Computed values

crystal, space group, method, atomic volume [Å³ per atom], experimental value
Y6Bi5Te7, No. 49, r²SCAN+rVV10, 29.4, -
Bi2(CO3)3, No. 8, rev-vdW-DF2, 11.6, -
La2NiOs3, No. 166, r²SCAN, 18.6, -
RhSbTe, No. 198, r²SCAN, 22.3, -
AlSbO4, No. 13, HSE, 9.9, -
Rb7Pd6Se12I, No. 160, HSE, 29.9, -
Zn2Te7O16, No. 5, HSE, 17.1, -
MnNi6Cu, Fm-3m, r²SCAN, 10.9, -
TlSbSe2, No. 11, r²SCAN+rVV10, 28.1, TlSbSe2 (Cmmm): volume = 28.21 Å³/atom (diffraction)
K2GaAlSn4, No. 4, r²SCAN, 29.3, -
RePt2, No. 164, optB86b-vdW, 15.1, -
TaSbN2, No. 166, r²SCAN+rVV10, 14.5, -
NaMnTe2, No. 7, r²SCAN, 30.9, -
Nd2BeO4, No. 14, r²SCAN, 12.2, -
Tc2CuIn8, P4/mmm, GGA-PBEsol, 22.3, -
Ni2Te3O8, No. 15, r²SCAN, 14.1, -